Calculated properties

NaRbS (P4/nmm) | r²SCAN | cell volume per atom 28 Å³/atom [experiment: volume 27.78 Å³/atom (diffraction)]
MgRh4Se8 (F-43m) | PBEsol | cell volume per atom 22 Å³/atom
As8Au4BaSr5Zn4 (C2/m) | PBEsol | cell volume per atom 24 Å³/atom
Cd5S5SeZn (P2) | r2SCAN+D3(BJ)-ATM | cell volume per atom 25 Å³/atom
Ti4C2SSe (P-6m2) | PBEsol | cell volume per atom 13 Å³/atom
CoCuAl (I4mm) | PBEsol | cell volume per atom 12 Å³/atom
BiLiSe (P2_1/m) | PBEsol | cell volume per atom 26 Å³/atom
F3InTl (I4/mmm) | PBEsol | cell volume per atom 19 Å³/atom
Ir5V4W (P4/mmm) | r²SCAN | cell volume per atom 14 Å³/atom
CdMg2Se4Zn (I-42m) | HSE06 | cell volume per atom 26 Å³/atom
NiO2Pt (R-3m) | PET-OMat-S (machine-learned potential) (remark: not the ground state) | cell volume per atom 11 Å³/atom
AuNb5 (Cmmm) | r²SCAN | cell volume per atom 18 Å³/atom
Al2BRh6 (Fm-3m) | PBEsol | cell volume per atom 13 Å³/atom
AsLa4PSb2 (Cmmm) | r²SCAN | cell volume per atom 32 Å³/atom
Au3RbSn (R3m) | PBEsol | cell volume per atom 27 Å³/atom
Mg2Ni3O8 (C2/m) | HSE06 | cell volume per atom 10 Å³/atom
Ta12Sn3Au (Fm-3) | PBEsol | cell volume per atom 18 Å³/atom
BeCd3Se2Te2 (Cmm2) | r2SCAN-L | cell volume per atom 29 Å³/atom
Al2MgO4 (R3m) | SevenNet-0 (machine-learned potential) | cell volume per atom 10 Å³/atom [experiment: Al2MgO4 (Fd-3m): volume 9.45 Å³/atom (diffraction)]
NbS2 (Cmcm) | r2SCAN+D3(BJ) | cell volume per atom 19 Å³/atom
CoSnTcTi (F-43m) | MACE-MPA-0 (machine-learned potential) | cell volume per atom 15 Å³/atom
Ge3Ta3TiV2 (Amm2) | optPBE-vdW | cell volume per atom 16 Å³/atom
AlF2GaS2 (Pm) | PET-MAD-S 1.6+D3(BJ) (machine-learned potential) | cell volume per atom 19 Å³/atom
IrPd3As8 (R-3) | r²SCAN | cell volume per atom 18 Å³/atom